Simulation summary

SCAN run on InScSb2Se2Te4 (space group #6) (remark: doubtful: it includes the strain energy of another functional's geometry) finished: enthalpy of formation = -0.56 eV per atom
r2SCAN run on In5N2As2Sb (space group #160) finished: enthalpy of formation = 0.05 eV per atom
r2SCAN run on SnPbGe2 (space group Pmc21) finished: enthalpy of formation = 0.15 eV per atom
TM run on AlHf2C MAX phase finished: enthalpy of formation = -0.77 eV per atom
PBEsol run on half-Heusler AlLiSi finished: enthalpy of formation = -0.22 eV per atom
r2SCAN run on Al2SSe2 (space group C2/m) finished: enthalpy of formation = -1.02 eV per atom
optB86b-vdW run on Ca2Mn2Rh2As3P (space group C2) (remark: doubtful: it includes the strain energy of another functional's geometry) finished: enthalpy of formation = -0.70 eV per atom
vdW-DF2 run on PtIrFeV (space group #47) (remark: doubtful) finished: enthalpy of formation = -0.39 eV per atom
LDA run on Sb3Ga2As5 (space group #160) finished: enthalpy of formation = 0.09 eV per atom
LDA run on ZrSn2S6 (space group R-3) finished: enthalpy of formation = -0.83 eV per atom
PBEsol run on LaZn2Al2 (space group P4/mmm) finished: enthalpy of formation = -0.42 eV per atom
RPA@r2SCAN run on MgCaF4 (space group #88) finished: enthalpy of formation = -3.95 eV per atom
PBEsol run on AlPt3 (space group Pm-3m) finished: enthalpy of formation = -0.71 eV per atom; vs lab value: AlPt3 (P4/mbm): formation enthalpy -280 kJ/mol, or -0.7255 eV/atom (quoted from the de Boer 1988 and Pretorius 1991 compilations)
HSE06 run on W3V2Hf2 (space group #166) finished: enthalpy of formation = 0.12 eV per atom
r2SCAN+D3(BJ) run on Li2InYSe4 (space group P2/m) (remark: doubtful: it includes the strain energy of another functional's geometry) finished: enthalpy of formation = -1.48 eV per atom
SCAN+rVV10 run on AlMoNb2 (space group #131) (remark: doubtful: it includes the strain energy of another functional's geometry) finished: enthalpy of formation = -0.23 eV per atom
r2SCAN+rVV10 run on Au2NiSc3 (space group #123) finished: enthalpy of formation = -0.72 eV per atom
r2SCAN+rVV10 run on PdRu2Si2 (space group #127) finished: enthalpy of formation = -0.51 eV per atom
r2SCAN+D3(BJ) run on Na2PdH6 (space group Fm-3m) finished: enthalpy of formation = -0.26 eV per atom
PBEsol run on Ti2Hf2CN (space group #6) finished: enthalpy of formation = -1.02 eV per atom
HSE06 run on Ag2CuGeS4 (space group I-4) finished: enthalpy of formation = -0.26 eV per atom
PET-OMat-S (machine-learned potential) run on Cr4PdGaS8 (space group F-43m) finished: enthalpy of formation = -0.67 eV per atom
optPBE-vdW run on Hf3Se (space group #63) finished: enthalpy of formation = -0.54 eV per atom
r2SCAN+D3(BJ) run on Cs2CdZrO4 (space group I-4) finished: enthalpy of formation = -2.27 eV per atom
r2SCAN run on Cs2RuClBr5 (space group I4mm) finished: enthalpy of formation = -1.37 eV per atom
LDA run on Au2SrP (space group #119) (remark: doubtful: it includes the strain energy of another functional's geometry) finished: enthalpy of formation = -0.67 eV per atom
HSE06+D3(BJ) run on Hf3S5Se (space group #146) finished: enthalpy of formation = -1.82 eV per atom
r2SCAN run on ZnPb3SSe3 (space group #38) finished: enthalpy of formation = -0.63 eV per atom
PET-MAD-S 1.6 (machine-learned potential) run on LaTiPt2Ga (space group I-4m2) finished: enthalpy of formation = -1.08 eV per atom
r2SCAN run on GaZn2Y (space group #38) finished: enthalpy of formation = -0.50 eV per atom
LDA run on InAlSe3 (space group C2/m) (remark: doubtful: it includes the strain energy of another functional's geometry) finished: enthalpy of formation = -0.58 eV per atom
r2SCAN+SOC run on AuCu3Ba4 (space group #187) finished: enthalpy of formation = -0.22 eV per atom